Compound, Space group, System, Method, Remark, Result, experiment
SnCdLa2O6, #14, -, PBEsol, -, bulk modulus B 140 GPa, -
FeMo2, P-3m1, "(11-20) surface, 10.9 Å film", PBEsol, -, average DOS within approximately ±0.2 eV of the Fermi level 0.851 states/eV per atom; near-EF spin polarization -3.38 %; max. atomic spin moment ms 2.408 μ_B, -
gallium nitride, -, "neutral H in an interstitial position, under +1% of biaxial strain in the (0001) plane, 36-atom cell", PBEsol, -, max. displacement of host atoms 0.604 Å, -
W2Se3S, Cm, "sheet, 2 layers", HSE06@PBE, doubtful, ionization energy 4.9 eV, -
niobium oxide diiodide, #5, "two-dimensional crystal, 3 layers", r²SCAN+D3(BJ), -, ⟨dNN⟩ 2.332 Å; thickness between the outermost atoms 19.47 Å; average layer spacing d_avg 7.439 Å, -
silver, -, -, PBE, -, directionally averaged bare plasma frequency 8.989 eV; ⟨ρλ⟩ (orientational average) 8.671 10⁻¹⁶ Ω m²; average DOS within approximately ±0.4 eV of the Fermi level 0.311 states/eV per atom, plasma energy = 9.12 eV (Drude model)
NiPdGe, #129, "(001)-oriented surface, 18.9 Å film", WC, -, average DOS within approximately ±0.2 eV of the Fermi level 0.186 states/eV per atom, -
Na3LiI4, R-3m, "(10-10) surface, 6.5 Å film", PBE, -, ⟨dNN⟩ 2.905 Å; height difference between the highest and lowest nuclei in the film 6.065 Å; shortest interatomic distance 2.568 Å, -
t-zirconia, -, "(100)-oriented surface, 3.6 Å film", PBE, -, EA 2.7 eV, ZrO2 (phase not stated): electron affinity = 2.4 eV
GaTe, -, "neutral Ga vacancy in a sheet, 36-atom cell, Te-rich", PBE, -, formation energy E_f 1.5 eV, -
Cs2BrI, P4/mmm, "(110) surface, 15.5 Å film", HSE06@PBE, -, EA 1.2 eV, -
ordered Mg0.5Zn0.5O, #156, "neutral Mg vacancy, 36-atom cell, from the pure elements", MACE-MPA-0+D3(BJ) (machine-learned potential), -, formation energy E_f 7.0 eV, -
ZnCuO2, -, "(110)-cut slab, about 8 Å thick ({110} on the underlying tetragonal axes), with Pb for the outermost Cu", optB88-vdW, "doubtful: the run may have ended in a false, metastable or unconverged electronic or spin state", net magnetization 0.0 μB/atom, -
ferroelectric LiTaO3, R3c, "(11-20) surface, 10.3 Å film", HSE06, -, calculated lowest direct band-gap energy E_dir 4.977 eV, bulk LiTaO3 (R3c): smallest direct gap = 4.9 eV (298 K)
ZrTi2HfS8, #10, "neutral S vacancy (next to 2 Hf and 1 Ti), 24-atom cell, from the pure elements", PBE+D3(BJ), -, formation energy E_f 3.6 eV, -
TiAg2BaSe4, #23, -, MACE-MPA-0 (machine-learned potential), -, volume 28 Å^3/atom, -
AlAg, #166, "(10-10)-oriented surface, 5.9 Å film", EAM (force field), -, surface energy per unit area 1.1 J/m^2, -
AlB2-type vanadium diboride, -, -, AM05, -, average DOS within approximately ±0.4 eV of the Fermi level 0.388 states/eV per atom, -
Ga3AlAs3Sb, P3m1, -, PET-OMAD-S (machine-learned potential), -, C44 27.81 GPa; Hill-averaged Poisson ratio 0.268; empirically estimated Vickers hardness 4.924 GPa; polycrystalline longitudinal sound velocity 4.531 km/s; polycrystalline shear wave velocity 2.552 km/s; θD from elastic constants 292.4 K, -
Fe3CoPtNi, Amm2, "(010) surface, 7.4 Å film", PBEsol, -, average DOS within approximately ±0.2 eV of the Fermi level 1.107 states/eV per atom; near-EF spin polarization -68.08 %; max. atomic spin moment ms 3.012 μ_B, -
BaAgAs, P63/mmc, "(11-20) surface, 9.0 Å film", LDA, -, ionization energy 3.7 eV, -
Ga2GeSiO7, Cm, -, r²SCAN, -, volume 11 Å^3/atom, -
wurtzite AlP, P63mc, "(11-20) surface, 5.8 Å film", LDA, doubtful: it includes the strain energy of another functional's geometry, surface energy per unit area 1.1 J/m^2, -
Au2Pd, -, "(001)-cut slab, about 12 Å thick, with Cu for the outermost Au", PBE, -, average DOS within approximately ±0.2 eV of the Fermi level 0.397 states/eV per atom, -
GaAl5, C2/m, "(100) surface, 12.1 Å film", PBEsol, "doubtful: the k-mesh, or the interpolation on it, may be too coarse", average DOS within approximately ±0.2 eV of the Fermi level 0.400 states/eV per atom, -
ordered Ga0.5Al0.5P, #26, "(110)-oriented surface, 10.0 Å film", PBEsol, -, EA 4.0 eV, -
TaP4, #123, "(101)-oriented surface, 8.1 Å film", PBE, -, work function Φ 4.6 eV, -
BeZn4Se5, I-4m2, "(100) surface, 7.9 Å film", PBE, -, ionization energy 5.7 eV, -
Si2CGe, #186, "N atom occupying a C lattice site, 1 in 8", PBE, -, cell parameter a 3.475 Å; lattice constant c 11.85 Å; average bond length at the dopant site (4 nearest neighbors) 2.068 Å; volume change per atom 0.592 %, -
stranskiite (Zn2CuAs2O8), -, -, PET-OMat-S+D3(BJ) (machine-learned potential), -, volume 12 Å^3/atom, volume = 12.06 Å³/atom (diffraction)
Al3AsSb2, #8, "neutral Sb vacancy, under -1% of biaxial strain in the (001) plane, 30-atom cell, from the pure elements", PET-OMat-S (machine-learned potential), -, formation energy E_f 3.0 eV, -
Zr2CS MAX phase, P63/mmc, -, PBE, -, average DOS within approximately ±0.4 eV of the Fermi level 0.218 states/eV per atom, -